crystal  space group  theory  rigidity modulus [GPa]  elastic modulus [GPa]  experiment
rutile RhO2  -  r2SCAN meta-GGA  88  236  -
gamma-Cu5Zn8  -  r2SCAN+rVV10  74  187  Cu5Zn8 (I-43m): Young's modulus = 186.8 GPa (polycrystal, film, nanoindentation)
monoclinic NiPTe3  C2/m  r2SCAN+rVV10  19  48  -
cubic PbCd12Zn3Se16  I-43m  r2SCAN+rVV10  13  37  -
Nb3Te2  I4/mmm  r2SCAN+D3  35  89  -
monoclinic Ca2Zr3O8  C2/m  r2SCAN meta-GGA  52  136  -
rhombohedral NaInS2  R-3m  r2SCAN meta-GGA  33  82  -
Ni10SnGeO8(BO3)4  P21/m  r2SCAN+U  85  221  -
orthorhombic Ta3Al  Cmcm  r2SCAN meta-GGA  82  215  -
La2AlGe3  Imm2  r2SCAN meta-GGA  32  84  -
Fe8Co2Ge  P-1  r2SCAN meta-GGA  90  231  -
orthorhombic CdInGaO4  Cmcm  r2SCAN meta-GGA  48  131  -
LiSrGaN2  P21/c  r2SCAN meta-GGA  70  168  -
rhombohedral Sc4HfN4  R-3m  r2SCAN+rVV10  98  246  -
Ni7UO2(BO4)2(BO3)2  Pnnm  r2SCAN+U  86  222  -
monoclinic Cu2ZnSiTeS3  Cm  r2SCAN meta-GGA  34  90  -